{"formula": "chalcopyrite zinc germanium phosphide", "sg": "No. 122", "lab value": "bulk modulus = 79 GPa (energy-dispersive x-ray diffraction in a diamond anvil cell)", "xc": "vdW-DF3-opt2", "B_0 [GPa]": 78}
{"formula": "Cu2MnAl Heusler alloy", "sg": "Fm-3m", "lab value": "ordered moment = 3.7 μB (for Mn, 77 K, neutron diffraction)", "xc": "rVV10", "spin contribution to the Mn magnetic moment [μ_B]": 3.29}
{"formula": "cubic boron arsenide", "sg": "No. 216", "lab value": "highest zone-centre phonon = 697.7 cm⁻¹ (zinc blende, single crystal, Raman spectroscopy)", "xc": "B3LYP", "remark": "without LO-TO splitting", "highest phonon wavenumber at q = 0 (without LO–TO splitting) [1/cm]": 695}
{"formula": "ferruccite (NaBF4)", "sg": "Cmcm", "lab value": "a = 6.842, b = 6.272, c = 6.795 Å (293 K, synchrotron powder XRD, on the paper's own axes)", "xc": "B3LYP", "cell parameter a [Å]": 6.886, "unit-cell edge length b [Å]": 6.311, "c-axis lattice parameter [Å]": 6.847}